cinnabar (HgS): calculated and measured properties

### Highest zone-center phonon (calculated without LO-TO splitting)
| source | value | notes |
|---|---|---|
| experiment | 342 cm⁻¹ | Raman and infrared spectroscopy |
| HSE06+D3(BJ) | 349.9 cm⁻¹ | calculated |
| SevenNet-l3i5+D3(BJ) (machine-learned potential) | 324.3 cm⁻¹ | calculated |
| PET-OMAD-S (machine-learned potential) | 328.7 cm⁻¹ | calculated |
| PBEsol+D3 | 313.4 cm⁻¹ | calculated |
| DFT (PBEsol) | 326.4 cm⁻¹ | calculated |
| HSE06+D3 | 358.6 cm⁻¹ | calculated |
| rVV10 | 309.2 cm⁻¹ | calculated |
| PET-MAD-S 1.6+D3(BJ) (machine-learned potential) | 336.6 cm⁻¹ | calculated |
| r2SCAN+D3(BJ) | 340.9 cm⁻¹ | calculated |
| DFT-LDA | 320.9 cm⁻¹ | calculated |
| r2SCAN meta-GGA | 344.5 cm⁻¹ | calculated |
| revPBE+D3(BJ) | 312.5 cm⁻¹ | calculated |
| PET-OMat-S+D3(BJ) (machine-learned potential) | 320.4 cm⁻¹ | calculated |
| rev-vdW-DF2 | 315.1 cm⁻¹ | calculated |

### Longitudinal speed of sound
| source | value | notes |
|---|---|---|
| experiment | 2.4 km/s | cinnabar |
| DFT-LDA | 2.703 km/s | calculated |
| PET-OMAD-S (machine-learned potential) | 2.263 km/s | calculated |
| PET-OMat-S (machine-learned potential) | 1.611 km/s | calculated |
| DFT (PBEsol) | 2.236 km/s | calculated |
| r2SCAN+rVV10 | 2.34 km/s | calculated |
| r2SCAN meta-GGA | 2.071 km/s | calculated |

### C12
| source | value | notes |
|---|---|---|
| experiment | 7.02 GPa | α (cinnabar), single crystal, constant electric field |
| rev-vdW-DF2 | 8.95 GPa | calculated |
| vdW-DF3-opt1 | 10.68 GPa | calculated |
| PET-OMAD-S (machine-learned potential) | 9.81 GPa | calculated |
| r2SCAN+rVV10 | 10.89 GPa | calculated |
| PBE+D3(BJ) | 8.6 GPa | calculated |
| r2SCAN meta-GGA | 7.57 GPa | calculated |
| PET-OMat-S (machine-learned potential) | 2.51 GPa | calculated |
| DFT-LDA | 20.47 GPa | calculated |
| PET-MAD-S 1.6+D3(BJ) (machine-learned potential) | 13.53 GPa | calculated |
| r2SCAN+rVV10 and r2SCAN | 11 GPa | calculated |
| r2SCAN+D3(BJ) | 9.74 GPa | calculated |
| DFT (PBEsol) | 6.37 GPa | calculated |

### C13
| source | value | notes |
|---|---|---|
| experiment | 8.66 GPa | α (cinnabar), single crystal, constant electric field |
| PET-MAD-S 1.6+D3(BJ) (machine-learned potential) | 20.77 GPa | calculated |
| r2SCAN+rVV10 and r2SCAN | 17.9 GPa | calculated |
| r2SCAN meta-GGA | 11.65 GPa | calculated |
| PBE+D3(BJ) | 15.53 GPa | calculated |
| PET-OMat-S (machine-learned potential) | 4.25 GPa | calculated |
| r2SCAN+D3(BJ) | 16.07 GPa | calculated |
| DFT-LDA | 31.43 GPa | calculated |
| DFT (PBEsol) | 15.83 GPa | calculated |
| PET-OMAD-S (machine-learned potential) | 18.09 GPa | calculated |
| rev-vdW-DF2 | 16.58 GPa | calculated |
| r2SCAN+rVV10 | 17.49 GPa | calculated |
| vdW-DF3-opt1 | 18.66 GPa | calculated |

### Thermal expansion at 300 K
| source | value | notes |
|---|---|---|
| experiment | 21.2 10⁻⁶/K | cinnabar, along c, 298 K |
| experiment | 18.8 10⁻⁶/K | cinnabar (α), along c, 293 to 473 K |
| DFT (PBEsol) | 24.39 10⁻⁶/K | calculated |
| r2SCAN meta-GGA | 23.05 10⁻⁶/K | calculated |
| r2SCAN+rVV10 | 17.5 10⁻⁶/K | calculated |
| PET-OMAD-S (machine-learned potential) | 29.6 10⁻⁶/K | calculated |

### Density
| source | value | notes |
|---|---|---|
| experiment | 8.12 g/cm³ | cinnabar, 293 K |
| experiment | 8.1 g/cm³ | trigonal, red, 293 K |
| experiment | 8.18 g/cm³ | cinnabar (α, hexagonal) |
| PBE+D3(BJ) | 8.112 g/cm³ | calculated |
| r2SCAN+D3(BJ) | 7.999 g/cm³ | calculated |
| r2SCAN+D4 | 7.92 g/cm³ | calculated |
| rev-vdW-DF2 | 7.954 g/cm³ | calculated |
| r2SCAN meta-GGA | 7.602 g/cm³ | calculated |
| rVV10 | 7.64 g/cm³ | calculated |
| r2SCAN+rVV10 | 8.11 g/cm³ | calculated |
| DFT (PBEsol) | 8.299 g/cm³ | calculated |
| HSE06+D3 | 7.599 g/cm³ | calculated |

### Volume
| source | value | notes |
|---|---|---|
| experiment | 23.55 Å³/atom | diffraction |
| PET-OMat-S (machine-learned potential) | 27.75 Å³/atom | calculated |
| r2SCAN meta-GGA | 25.35 Å³/atom | calculated |
| PBEsol+D3(BJ) | 19.97 Å³/atom | calculated |
| HSE06+D3(BJ) | 22.96 Å³/atom | calculated |
| PBE+D3(BJ) | 23.81 Å³/atom | calculated |
| PBEsol+D3 | 20.24 Å³/atom | calculated |
| r2SCAN+rVV10 | 23.82 Å³/atom | calculated |
| PET-OMAD-S+D3(BJ) (machine-learned potential) | 21.51 Å³/atom | calculated |
| MACE-MPA-0+D3(BJ) (machine-learned potential) | 23.91 Å³/atom | calculated |
| SevenNet-0+D3(BJ) (machine-learned potential) | 23.98 Å³/atom | calculated |
| revPBE+D3(BJ) | 22.87 Å³/atom | calculated |
| vdW-DF | 24.2 Å³/atom | calculated |
| DFT-LDA | 21.82 Å³/atom | calculated |
| DFT (PBEsol) | 23.16 Å³/atom | calculated |

### Formation energy
| source | value | notes |
|---|---|---|
| experiment | -58.2 kJ/mol, or -0.302 eV/atom | formation enthalpy, α (cinnabar), 298 K |
| experiment | -13.9 kcal/mol, or -0.3014 eV/atom | formation enthalpy, red, 298 K |
| experiment | -57.7 kJ/mol, or -0.299 eV/atom | formation enthalpy, red, 298 K |
| DFT-LDA | -0.275 eV/atom | calculated |
| RPA@r2SCAN | -0.289 eV/atom | calculated |
| vdW-DF-cx | -0.408 eV/atom | calculated |
| HSE06+D3 | -0.251 eV/atom | calculated |
| r2SCAN meta-GGA | -0.24 eV/atom | calculated |
| rVV10 | -0.188 eV/atom | calculated |
| SCAN+rVV10 | -0.232 eV/atom | calculated |
| PBE+D3(BJ) | -0.242 eV/atom | calculated |
| r2SCAN+rVV10 | -0.242 eV/atom | calculated |
| HSE06+D3(BJ) | -0.3 eV/atom | calculated |
| PET-MAD-S 1.6+D3(BJ) (machine-learned potential) | -0.314 eV/atom | calculated |
| r2SCAN+D4 | -0.247 eV/atom | calculated |
| PET-OMAD-S+D3(BJ) (machine-learned potential) | -0.265 eV/atom | calculated |
| vdW-DF-C09 | -0.429 eV/atom | calculated |

### Lattice constant c
| source | value | notes |
|---|---|---|
| experiment | 9.495 Å | α, cinnabar |
| rev-vdW-DF2 | 9.543 Å | calculated |
| r2SCAN+D3(BJ) | 9.556 Å | calculated |
| HSE06+D3 | 9.618 Å | calculated |
| PBE+D3(BJ) | 9.51 Å | calculated |
| r2SCAN meta-GGA | 9.647 Å | calculated |
| DFT (PBEsol) | 9.411 Å | calculated |
| r2SCAN+rVV10 | 9.535 Å | calculated |
| rVV10 | 9.7 Å | calculated |